{"compound": "CdS₆Zn₅", "space_group": "Cm, no. 8", "system": "+2.4% biaxial strain in the (100) plane, other dimensions held", "method": "PBE", "E(ε) − E(0) [meV/atom]": 10.29, "half-trace of the in-plane stress tensor (compression negative) [GPa]": 3.307}
{"compound": "C₃GeSi₄", "space_group": "Amm2, no. 38", "system": "+2.4% uniaxial strain along [010]", "method": "r²SCAN", "volume per atom [Å3/atom]": 12.8}
{"compound": "Hf2GeO6", "space_group": "Immm", "method": "MACE-MPA-0 (machine-learned potential)", "heat of formation [eV/atom]": -2.80}
{"compound": "GeSb2Se2Te2", "space_group": "I-4m2", "method": "PET-OMat-S (machine-learned potential)", "volume per atom [Å3/atom]": 29.9}
{"compound": "HfTiV2O8", "space_group": "C222", "method": "PBE", "remark": "doubtful: it includes the strain energy of another functional's geometry", "heat of formation [eV/atom]": -2.81}
{"compound": "Co₃NiSi₈", "space_group": "Cmmm, no. 65", "method": "r²SCAN", "density of states within about 0.4 eV of the Fermi energy [states/eV per atom]": 0.249}
{"compound": "GePt₆Si₂", "space_group": "P6̄, no. 174", "system": "+2% uniaxial strain along [0001]", "method": "r²SCAN", "density of states within about 0.2 eV of the Fermi energy [states/eV per atom]": 0.203, "E(ε) − E(0) [meV/atom]": 1.723, "σ (uniaxial, tension positive) [GPa]": 1.954}
{"compound": "AlGaO₃", "space_group": "I4/mcm, no. 140", "system": "at 16 GPa", "method": "HSE06@PBE", "calculated band-gap energy [eV]": 1.83, "experimental value": "AlGaO3 (alloy, R-3c): band gap = 6.45 eV (film, XPS energy-loss onset)"}
{"compound": "O₄PbW", "space_group": "Pnna, no. 52", "method": "PBEsol", "remark": "doubtful", "directional harmonic mean hole mass ⟨1/mh*⟩⁻¹ [m_0]": 2.911}
{"compound": "Ag₂NbO₆Ta", "space_group": "R3, no. 146", "system": "+4.5% biaxial strain in the (0001) plane, other dimensions held", "method": "PBEsol", "CBM effective mass [m_0]": 0.60}
{"compound": "Pb₇SSe₃Te₃", "space_group": "Cm, no. 8", "system": "+4.5% shear strain between [100] and [010]", "method": "r²SCAN", "remark": "doubtful: the cells may differ in a second way, such as a distortion that only some of them made, so their differences needn't come from the stated change", "mean distance to the closest neighbouring atom [angstrom]": 2.988, "min. Se–1NN distance [angstrom]": 2.962, "first-shell Se bond distance (max.) [angstrom]": 3.388}
{"compound": "Se₂Sn", "space_group": "Ibam, no. 72", "system": "+1.5% uniaxial strain along [100]", "method": "PBE+D3(BJ)", "volume per atom [Å3/atom]": 31.6, "experimental value": "unstrained Se2Sn (P-3m1): volume = 25.64 Å³/atom (diffraction)"}